DFT results

Crystal	Space group	Theory	Remark	Highest optical phonon frequency at Γ [1/cm]	experiment
rhombohedral thallium calcium fluoride Tl₄CaF₆	#148	r²SCAN	without LO-TO splitting	392	-
monoclinic CaAg₂(CN)₄	#10	r²SCAN	without LO-TO splitting	2237	-
triclinic cesium gallium rhenium oxide Cs₂GaReO₆	#2	r²SCAN	without LO-TO splitting	1004	-
chalcopyrite CuGaS2	I-42d	r2SCAN+rVV10	without LO-TO splitting	367	highest zone-centre phonon = 372 cm⁻¹ (chalcopyrite, Raman spectroscopy)
tetragonal BaTiO₃	#99	HSE	without LO-TO splitting	585	highest zone-centre phonon = 515 cm⁻¹ (single crystal, Raman)
γ-CuBr	F-43m	r2SCAN+rVV10	without LO-TO splitting	141	highest zone-centre phonon = 138 cm⁻¹ (single crystal, 80 K, Raman)
trigonal Pr₆O₈Se	#162	r²SCAN	without LO-TO splitting	506	-
orthorhombic WOCl₃	#44	r2SCAN+rVV10	without LO-TO splitting	618	-
double perovskite Sr₂AlTaO₆	-	r²SCAN	without LO-TO splitting	868	-
rhombohedral K₂Hf(BO₃)₂	#166	r²SCAN	without LO-TO splitting	1226	-
tetragonal lithium barium chloride LiBaCl₃	#140	r²SCAN	without LO-TO splitting	316	-
calciotantite (CaTa₄O₁₁)	-	r²SCAN	without LO-TO splitting	904	-
cubic K₂Nb₂Si₃O₁₂	#198	GGA-PBEsol	without LO-TO splitting	1105	-
orthorhombic Li₂TiGeO₅	#31	r²SCAN	without LO-TO splitting	864	-
Na2Tl2SiSe4	C2/c	r2SCAN+rVV10	without LO-TO splitting	424	-
orthorhombic potassium aluminum fluoride KAlF₄	#62	r²SCAN	without LO-TO splitting	707	-
trigonal sodium thorium titanium oxide Na₂ThTi₃O₉	#165	r²SCAN	without LO-TO splitting	845	-
TlSb5S8	Pc	r2SCAN+rVV10	without LO-TO splitting	346	-
ZrNI	C2/c	r2SCAN+D4	without LO-TO splitting	652	-
monoclinic BiP₃O₉	#14	r²SCAN	without LO-TO splitting	1317	-
rhombohedral SrTi(BO₃)₂	#148	HSE	without LO-TO splitting	1250	-
rock-salt CsF	#225	r²SCAN	without LO-TO splitting	124	CsF (Fm-3m): highest zone-centre phonon = 127 cm⁻¹ (film, far-infrared transmission)
orthorhombic InC₂N₃	#40	r2SCAN+rVV10	without LO-TO splitting	2311	-
LaB3O6	C2/c	r2SCAN+rVV10	without LO-TO splitting	1424	-